Ba2V3O8(OH) (P21/m): calculated and measured properties

Volume
- expt.: 13.62 Å³/atom (293 K, diffraction)
- calculated, r2SCAN+U: 13.68 Å³/atom